We ran r²SCAN+U on KMnVO4 (space group I-4) and found that its volume per atom is 18.7 Å³/atom. Experiment gives KMnVO4 (P21/c) a volume of 14.10 Å³/atom (293 K, diffraction).
We ran r²SCAN+rVV10 on RbNbO$_2$ (space group P6$_3$/mmc, #194) and found that its volume per atom is 13.4 Å³/atom.
We ran DFT (r2SCAN) on Li$_4$MoO$_5$ (space group P$\bar{1}$, #2) and found that its volume per atom is 8.8 Å³/atom. As measured, Li4MoO5 (P-1) has a volume of 8.91 Å³/atom (diffraction).
When SmCd2Ga2 (space group Pmma) is calculated with DFT (r2SCAN), the volume per atom is 21.4 Å³/atom.
When Nb$_4$O$_5$ (space group Cmmm, #65) is calculated with DFT-PBE, the volume per atom is 12.5 Å³/atom. Experiment gives Nb4O5 (P42/nmc) a volume of 11.83 Å³/atom (diffraction).
When Co2PrGe2 (space group #139) (without spin polarization) is calculated with DFT-PBE, the volume per atom is 16.9 Å³/atom.
When LiVO$_2$F$_2$ (space group P2$_1$/m, #11) is calculated with r²SCAN+U, the volume per atom is 10.9 Å³/atom.
We ran DFT (r2SCAN) on K$_2$SrWO$_5$ (space group P4mm, #99) and found that its volume per atom is 15.6 Å³/atom.
We ran DFT (r2SCAN) on SrMnRuAs$_2$ (space group P4/nmm, #129) and found that its volume per atom is 21.0 Å³/atom.
When CaMnF4 (space group Cmc21) is calculated with DFT-PBE, the volume per atom is 14.4 Å³/atom.
We ran DFT (r2SCAN) on half-Heusler TmNiSb and found that its volume per atom is 20.3 Å³/atom. In the lab, it shows a volume of 20.26 Å³/atom (diffraction).
We ran DFT (r2SCAN) on Au$_4$Ti$_5$N$_4$ (space group R$\bar{3}$m, #166) and found that its volume per atom is 12.6 Å³/atom.
When SrF$_2$ (space group Pnma, #62) is calculated with r²SCAN+rVV10, the volume per atom is 14.4 Å³/atom. In experiments on SrF2 (Fm-3m), the volume is 15.54 Å³/atom (diffraction).
We ran PBE0 on BaPb$_2$F$_6$ (space group Pnma, #62) and found that its volume per atom is 17.1 Å³/atom.
When LuVGe (space group I4/mmm, #139) is calculated with DFT-PBE, the volume per atom is 18.7 Å³/atom.
We ran DFT (r2SCAN) on RbBeF$_3$ (space group P2$_1$2$_1$2$_1$, #19) and found that its volume per atom is 16.0 Å³/atom.
When Sc3Rh4Ge4 (space group Immm) is calculated with DFT (r2SCAN), the volume per atom is 16.4 Å³/atom.
We ran r²SCAN+rVV10 on KSCN (space group Pbcm) and found that its volume per atom is 20.2 Å³/atom. In the lab, KSCN (Pbcm) shows a volume of 20.93 Å³/atom (diffraction).
We ran DFT (r2SCAN) on Re2Al3Si (space group C2) (no spin) and found that its volume per atom is 13.9 Å³/atom.
When Ni2TlAs2 (space group I4/mmm) is calculated with r²SCAN+rVV10, the volume per atom is 19.2 Å³/atom.
We ran DFT (r2SCAN) on TlMnTe$_2$ (space group C2/m, #12) and found that its volume per atom is 33.4 Å³/atom.
We ran r²SCAN+rVV10 on AgHgSbSe3 (space group Cmc21) and found that its volume per atom is 26.5 Å³/atom.
We ran rev-vdW-DF2 on (HClO)(Cl$_2$)·H$_2$O (space group Cm, #8) and found that its volume per atom is 17.2 Å³/atom.
When Cs$_2$Nb$_2$O$_3$N$_2$ (space group C2/m, #12) is calculated with DFT (r2SCAN), the volume per atom is 19.3 Å³/atom.